{"compound": "α-CW2", "space_group": "P-3m1", "measured": "CW2 (P-31m): Poisson's ratio = 0.286 (polycrystal)", "method": "GGA-PBEsol", "single-crystal elastic constant C13 [GPa]": 263.9, "single-crystal elastic constant C33 [GPa]": 558.8, "single-crystal elastic constant C44 [GPa]": 177.5, "Poisson's ratio (Voigt–Reuss–Hill average)": 0.285, "aggregate compressional wave velocity VP [km s⁻¹]": 5.726, "polycrystalline shear wave velocity [km s⁻¹]": 3.142}